Calculated properties

orthorhombic CrMo₅Ta₆ in #71 by MACE-MPA-0 (machine-learned potential) → E_form -0.16 eV per atom
monoclinic AgCuSe₄Y₂ in #6, (001) biaxial strain, ε = -2.4% by hybrid DFT (HSE06) → theoretical E_gap 2.20 eV
HfO2 in Pca21, +2.25% shear strain between [010] and [001] by hybrid DFT (HSE06) → theoretical lowest direct bandgap 6.347 eV, ΔE vs. the undeformed cell 1.750 meV per atom, σ_shear 2.251 GPa [experiment: unstrained HfO2 (monoclinic, P21/c): smallest direct gap = 5.61 eV (powder, 300 K, diffuse reflectance)]
trigonal As₄CoNiV₂ in #164 by DFT (PBEsol) → E_form -0.41 eV per atom
orthorhombic MnO₈Sc₂Te in #65, alternating spin-up and spin-down (001) planes by DFT (r2SCAN) → volume per atom 11.3 Å³/atom
monoclinic C₈H₁₀N₂ in #14 by r2SCAN+rVV10 → hole effective mass (harmonic mean over directions) 1.551 m₀
cubic CoW₃ in #225 by DFT (PBEsol) → net magnetic moment μ 0.33 μB per atom
trigonal C₂SiZr in #156, (0001) biaxial strain, ε = -0.75% by HSE06@PBE → theoretical E_gap 0.82 eV
orthorhombic GaHgMgTi in #47 by DFT (r2SCAN) → bulk modulus 92 GPa
hexagonal AgKRbSb in #187, same cell size and shape as RbKNaSb by DFT (PBEsol) → theoretical E_gap 0.00 eV
monoclinic AsB₄P₂Sb in #6, strained +3% in shear between [010] and [001] by hybrid DFT (HSE06) → average distance from each atom to its closest neighbor 2.001 angstrom, shortest P–neighbor distance in the first coordination shell 1.917 angstrom, longest P bond length in the first coordination shell 2.022 angstrom
orthorhombic O₅RaRhSr₂ in #71 by hybrid DFT (HSE06) (remark: doubtful: it includes the strain energy of another functional's geometry) → E_form -2.16 eV per atom